{"compound": "TiW₄(100) slab", "space_group": "#12", "system": "19.4 Å film", "method": "WC", "density of states within about 0.2 eV of the Fermi level [states/eV per atom]": 0.771}
{"compound": "monoclinic Y₂O₃(100) slab", "system": "4.5 Å film", "method": "DFT (PBE)", "remark": "doubtful: it includes the strain energy of another functional's geometry", "surface energy [J/m2]": 1.24, "experiment": "Y2O3 (monoclinic, C2/m): mean surface energy 2.78 J/m² (surface enthalpy)"}
{"compound": "Sc2InAlN4", "space_group": "C2/m", "system": "(010) surface, 7.9 Å film", "method": "DFT (PBE)", "ionization energy [eV]": 4.01}
{"compound": "TiTaC₂(110) slab", "space_group": "#123", "system": "13.3 Å film", "method": "DFT (PBE)", "work function [eV]": 3.79}
{"compound": "VNiSi(110) slab", "space_group": "#216", "system": "3.8 Å film", "method": "AM05", "remark": "doubtful: it includes the strain energy of another functional's geometry", "surface energy [J/m2]": 2.37}
{"compound": "α-GeTe(112̄0) slab", "space_group": "#160", "system": "6.3 Å film", "method": "DFT (PBE)", "electron affinity [eV]": 4.31, "experiment": "GeTe (R3m): electron affinity 4.2 eV (2e+20 carriers per cm³, from Al-Al2O3-GeTe junction, tunnelling)"}
{"compound": "CoNiGe₂(010) slab", "space_group": "#31", "system": "15.8 Å film", "method": "DFT (PBEsol)", "mean distance to the nearest neighbour [Å]": 2.325, "distance between the film's outermost nuclei [Å]": 15.02, "shortest distance between two atoms [Å]": 2.302}
{"compound": "Ni₆GeSi", "space_group": "#123", "system": "neutral Si-site vacancy, 32-atom cell", "method": "DFT (PBE)", "net spin moment of the cell [μB]": 3.683, "largest spin moment on one atom [μB]": 0.221}
{"compound": "Si₂CO₆", "space_group": "#5", "system": "neutral H interstitial defect, 36-atom cell", "method": "HSE06@PBE", "remark": "doubtful", "calculated widest gap near the Fermi level [eV]": 3.606}
{"compound": "MgCd₂O₃", "space_group": "#8", "method": "DFT-LDA", "formation energy [eV/atom]": -1.78}
{"compound": "InPS₄", "space_group": "#82", "system": "neutral In-site vacancy, 30-atom cell, from the pure elements", "method": "PBEsol+D3(BJ)", "remark": "doubtful: it includes the strain energy of another functional's geometry", "formation energy [eV]": 4.11}
{"compound": "MgCdSSe(112̄0) slab", "space_group": "#156", "system": "16.7 Å film", "method": "MACE-MPA-0 (machine-learned potential)", "surface energy [J/m2]": 0.35}
{"compound": "bcc In", "system": "As substitutional, 1 in 32", "method": "DFT (PBE)", "density of states within about 0.4 eV of the Fermi level [states/eV per atom]": 0.527}
{"compound": "2H beta-GaSe", "system": "neutral Cu interstitial defect, 32-atom cell", "method": "PBE+D3(BJ)", "largest shift of a host atom [Å]": 0.105}
{"compound": "WPSb(010) slab", "space_group": "#36", "system": "18.1 Å film", "method": "r2SCAN+rVV10", "remark": "doubtful", "density of states within about 0.2 eV of the Fermi level [states/eV per atom]": 0.264}
{"compound": "Ti₅NbN₆(100) slab", "space_group": "#12", "system": "13.5 Å film", "method": "DFT (PBE)", "remark": "doubtful: it includes the strain energy of another functional's geometry", "surface energy [J/m2]": 2.69}
{"compound": "Na₈SnGeO₆", "space_group": "#1", "method": "DFT (PBEsol)", "volume [Å³/atom]": 16.0}
{"compound": "HfTaNbC3", "space_group": "Imm2", "system": "(010) surface, 4.5 Å film", "method": "PET-MAD-S 1.6 (machine-learned potential)", "surface energy [J/m2]": 1.89}
{"compound": "SnGeSi₂O₈", "space_group": "#35", "method": "DFT (r2SCAN)", "calculated widest gap near the Fermi level [eV]": 2.796, "calculated gap between filled and empty levels [eV]": 2.796}
{"compound": "SbBN₂", "space_group": "#164", "system": "O-for-N substitution (next to 3 Sb), 1 in 16", "method": "rev-vdW-DF2", "remark": "doubtful", "calculated widest gap near the Fermi level [eV]": 0.285}
{"compound": "Ni₃IrGe₂Si₂(100) slab", "space_group": "#107", "system": "11.6 Å film", "method": "DFT (PBE)", "surface energy [J/m2]": 0.95}
{"compound": "Si3C5", "space_group": "P-43m", "method": "revPBE", "shear modulus (Hill average) [GPa]": 215.0, "Young's modulus (Hill average) [GPa]": 492.9, "energy of mixing from Si and C in the Fd-3m structure [meV/atom]": 150.6, "Poisson's ratio (Hill average)": 0.146, "Vickers hardness (empirical estimate) [GPa]": 32.46, "longitudinal speed of sound in a polycrystal [km/s]": 12.73}
{"compound": "ScInGa₄Al₂N₈", "space_group": "#119", "method": "rev-vdW-DF2", "remark": "doubtful: it includes the strain energy of another functional's geometry", "formation energy [eV/atom]": -0.83}
{"compound": "CaAg", "space_group": "Cmcm", "system": "(001) surface, 18.3 Å film", "method": "DFT-LDA", "work function [eV]": 3.29}
{"compound": "alpha-quartz GeO₂(0001) slab", "space_group": "#154", "system": "7.6 Å film", "method": "PBE0@PBE", "electron affinity [eV]": 4.57}
{"compound": "Nb₂O₅", "space_group": "#55", "method": "DFT (PBEsol)", "volume [Å³/atom]": 17.2, "experiment": "Nb2O5 (C2/c): volume 11.91 Å³/atom (diffraction)"}
{"compound": "MgSiP₂(010) slab", "space_group": "#33", "system": "8.1 Å film", "method": "DFT (PBE)", "surface energy [J/m2]": 0.65}
{"compound": "rock-salt LiF", "system": "neutral Li-site vacancy, 54-atom cell", "method": "DFT (r2SCAN)", "net spin moment of the cell [μB]": 1, "largest spin moment on one atom [μB]": 0.084}
{"compound": "Fe₃PtPd₂", "space_group": "#123", "method": "PET-OMat-S (machine-learned potential)", "formation energy [eV/atom]": -0.12}
{"compound": "CoNiAl₂(110) slab", "space_group": "#123", "system": "10.2 Å film", "method": "DFT (r2SCAN)", "density of states within about 0.2 eV of the Fermi level [states/eV per atom]": 0.441, "spin polarisation near the Fermi level [%]": 13.45, "largest spin moment on one atom [μB]": 1.073}
{"compound": "θ-Al₂O₃(100) slab", "system": "17.4 Å film", "method": "rev-vdW-DF2", "electron affinity [eV]": 2.71, "experiment": "Al2O3 (phase not stated): electron affinity 1.92 eV"}
{"compound": "AlB₂N₃", "space_group": "#8", "method": "DFT-LDA", "volume [Å³/atom]": 8.4}